Calculated properties

With DFT-PBE, we obtain for PdTe2 [Pa-3] an average volume per atom of 24.8 Å³ per atom. In experiments on PdTe2 (P-3m1), the volume is 23.90 Å³/atom (113 K, diffraction).
With SevenNet-l3i5 (machine-learned potential), we obtain for ordered CdTe$_{0.75}$Se$_{0.25}$ [P$\bar{4}$3m, no. 215] an average volume per atom of 34.8 Å³ per atom.
With RPBE, we obtain for HfNbN$_{2}$ [P4/mmm, no. 123] an average volume per atom of 11.5 Å³ per atom.
Calculations on 3R-tungsten diselenide [R3m, no. 160] with DFT (LDA) yield an average volume per atom of 19.5 Å³ per atom. Experimentally, WSe2 (P63/mmc) has a volume of 20.26 Å³/atom (diffraction).
Calculations on TiIr2NiSi4 [Pm] with DFT-PBE yield an average volume per atom of 14.2 Å³ per atom.
With DFT-PBEsol, we obtain for HgZnS2 [Cm] (+1.5% biaxial strain in the (010) plane) an average volume per atom of 22.5 Å³ per atom.
Calculations on 4H-germanium (+4.5% equibiaxial strain in (0001)) with Tersoff (force field) yield an average volume per atom of 24.3 Å³ per atom. In experiments on unstrained Ge (Fd-3m), the volume is 22.63 Å³/atom (298 K, diffraction).
Calculations on Hf$_{3}$SnO$_{8}$ [P$\bar{4}$3m, no. 215] (at 5 GPa) with SevenNet-l3i5 (machine-learned potential) yield an average volume per atom of 11.0 Å³ per atom.
With r2SCAN+D3(BJ)-ATM, we obtain for InGaS3 [R32] an average volume per atom of 20.0 Å³ per atom.
Calculations on AuInS$_{2}$ [P3m1, no. 156] with DFT-PBE yield an average volume per atom of 26.6 Å³ per atom.
Calculations on ordered GaP$_{0.5}$Sb$_{0.5}$ [R$\bar{3}$m, no. 166] with DFT-PBE yield an average volume per atom of 20.7 Å³ per atom.
Calculations on Sr2PbTiO6 [P4mm] (-0.5% uniaxial strain along [100]) with DFT-PBEsol yield an average volume per atom of 14.1 Å³ per atom.
With DFT-PBE, we obtain for hcp Zn [P63/mmc] an average volume per atom of 15.3 Å³ per atom. Experimentally, it has a volume of 15.21 Å³/atom (diffraction).
With GFN1-xTB (tight binding), we obtain for tin (Sn) [P6$_{3}$/mmc, no. 194] an average volume per atom of 34.5 Å³ per atom. Measurements on Sn (I41/amd) find a volume of 27.05 Å³/atom (diffraction).
With DFT-PBEsol, we obtain for LaZn$_{2}$GaAs [P4/nmm, no. 129] an average volume per atom of 19.5 Å³ per atom.
With PBE+D3(BJ), we obtain for ordered CrW$_{0.5}$Mo$_{0.5}$S$_{4}$ [P3m1, no. 156] (remark: doubtful) an average volume per atom of 16.5 Å³ per atom.